Simulation summary

CH4N2Te (space group Pnma) / HSE06+D3 / density: 2.518 g cm⁻³ / mean nearest-neighbour distance: 1.189 Å / unit cell dimension a: 8.286 Å / length of lattice vector b: 9.146 Å / c lattice constant: 5.975 Å / first-shell ⟨d⟩ at the Te site: 2.097 Å
TiWMn4 (space group F-43m) / MACE-MPA-0 (machine-learned potential) / cell volume per atom: 13 Å3/atom
SrSnSb2O8 (space group C2/m) / vdW-DF (remark: doubtful) / reciprocal of the direction-averaged inverse hole effective mass: 2.463 m₀
BaScB2O6 (space group R-3), -2% uniaxial strain along [1-100] / LDA / N(E) within ~0.2 eV of E_F: 0.494 states/eV per atom
Bi2TeO6 (space group Cmce), 3 GPa / DD-r2SCANH / photon energy at which the absorption coefficient reaches 10 μm⁻¹: 4.526 eV / power reflection coefficient at 589 nm: 14.60 % / index of refraction at 589 nm: 2.237 / imaginary part of the refractive index at 589 nm: 0.000 / index of refraction at 193 nm: 3.033 / imaginary part of the refractive index at 193 nm: 0.649
FePd2Zn (space group I4/mmm), parallel spins / r2SCAN / N(E) within ~0.4 eV of E_F: 0.542 states/eV per atom / near-E_F spin polarization: -66.83 % / highest spin moment of any atom: 3.390 μB
K2CaPbI6 (space group Fm-3m) / PBEsol / minimum optical phonon frequency ω_min at the Γ point (imaginary modes negative): -47.73 cm-1 / average high-frequency dielectric constant: 4.014 / photon energy at which the absorption coefficient reaches 10 μm⁻¹: 3.224 eV / power reflection coefficient at 589 nm: 15.68 % / index of refraction at 589 nm: 2.311 / imaginary part of the refractive index at 589 nm: 0.000
InAl3S4 (space group P63mc), +2% biaxial strain in the (0001) plane / rev-vdW-DF2 / cell volume per atom: 23 Å3/atom
ordered LiGaSe1.5Te0.5 (space group C2), in the unit cell of Li2Ga2S3Te / PBEsol / mean nearest-neighbour distance: 2.396 Å / average nearest-neighbor distance at the 4-coordinate Se site: 2.384 Å
Ga2O3 (space group Pnma), +2.25% uniaxial strain along [100] / rev-vdW-DF2 / reciprocal of the direction-averaged inverse hole effective mass: 3.514 m₀ / strain-induced change in total energy: 4.276 meV atom⁻¹ / uniaxial tensile stress (negative in compression): 5.402 GPa
cinnabar (HgS) (space group P3221), at 1 GPa / optPBE-vdW / cell volume per atom: 25 Å3/atom [experiment: HgS (P3221) at ambient pressure: volume = 23.55 Å³/atom (diffraction)]
InPS3Se (space group P1) / PBEsol / minimum optical phonon frequency ω_min at the Γ point (imaginary modes negative): 62.06 cm-1 / average high-frequency dielectric constant: 6.425 / zero-frequency electronic refractive index (directional average): 2.535
krypton (Kr) (space group P63/mmc) / TM (remark: doubtful: it includes the strain energy of another functional's geometry) / energy relative to the face-centred cubic (fcc) structure: 2.26 meV atom⁻¹
Nb2WReS8 (space group Amm2) / rev-vdW-DF2 (remark: doubtful: it includes the strain energy of another functional's geometry) / E − E(Pmm2 order, 0% unlike pairs): -63.35 meV atom⁻¹
SrLa2PbO6 (space group R-3) / PBEsol+D3 / cell volume per atom: 16 Å3/atom
Mo3B2 (space group P4/mbm) / r2SCAN / unit cell dimension a: 6.018 Å / c lattice constant: 3.148 Å / density: 9.015 g cm⁻³ / mean nearest-neighbour distance: 2.194 Å [experiment: a = 6.002, c = 3.146 Å (D5a, tetragonal), density = 9.07 g/cm³ (tetragonal, theoretical density from lattice)]
silicon tetrachloride (SiCl4) (space group I-43m) / rVV10 / reciprocal of the direction-averaged inverse hole effective mass: 1.969 m₀
ZnN6 (space group C2), ε_biax = -3% in the (001) plane / PET-MAD-S 1.6+D3(BJ) (machine-learned potential) / cell volume per atom: 13 Å3/atom
chalcopyrite CuGaS2 (space group I-42d), +1.5% uniaxial strain along [100], other dimensions held / PBEsol / conduction-band effective mass: 0.12 m₀ [experiment: unstrained CuGaS2 (I-42d): electron mass = 0.13 m_e (phase-shift-difference)]
Co3Al3Si (space group R-3m) / HSE06 / bulk modulus K: 171 GPa
C10H16O5 (space group P1), 2 GPa / RS-DDH / calculated bandgap: 9.2 eV
hexagonal gadolinium oxide, (11-20) biaxial strain, ε_∥ = +1.6%, ε_⊥ = 0 / r2SCAN / net magnetization: 2.8 μB/atom
C2H3AuClN (space group P21/m) / r2SCAN+D3(BJ)+SOC / cell volume per atom: 14 Å3/atom
Heusler-type trimanganese silicide / v2-sregTM / calculated bandgap: 0.0 eV [experiment: band gap = 0 eV (a metal, no gap)]
ordered Cd0.6Mg0.4Se (space group Imm2) / HSE06 / calculated minimum vertical band gap: 2.172 eV
Zn8AlGa (space group C2/m), -1.5% biaxial strain in the (001) plane / HISS (remark: doubtful) / strain-induced change in total energy: 3.068 meV atom⁻¹
Fe4CoPd2Ni (space group I4/mmm), +1.2% biaxial strain in the (001) plane / SevenNet-l3i5 (machine-learned potential) / strain-induced change in total energy: 2.084 meV atom⁻¹ / ⟨σ_∥⟩ (tension positive): 2.112 GPa
Ni3PO7 (space group R3m) / SCAN (remark: not the ground state; doubtful) / N(E) within ~0.4 eV of E_F: 0.530 states/eV per atom
Mo2Co3Ag2 (space group R3m) / MACE-MPA-0 (machine-learned potential) / minimum optical phonon frequency ω_min at the Γ point (imaginary modes negative): 40.19 cm-1
trirutile-type magnesium tantalate, ε_biax = -4.5% in the (001) plane / r2SCAN (remark: doubtful) / conduction-band effective mass: 1.35 m₀
CuNi (space group Pmma) / SevenNet-l3i5 (machine-learned potential) / Hill shear modulus: 55.00 GPa / Young's modulus E in the Hill approximation: 147.5 GPa / Hill-averaged Poisson ratio: 0.341 / speed of sound (longitudinal, polycrystalline): 5.031 km s⁻¹ / transverse wave speed c_T in a polycrystalline solid: 2.472 km s⁻¹ / θ_D^el: 368.5 K [experiment: Cu0.5Ni0.5 (alloy, Fm-3m): Young's modulus = 200 GPa (film, homogeneous annealed foil, (111) texture, in-plane, microtensile test)]
Co2Al (space group P63/mmc) / LDA / N(E) within ~0.2 eV of E_F: 1.757 states/eV per atom / near-E_F spin polarization: -59.17 % / highest spin moment of any atom: 1.149 μB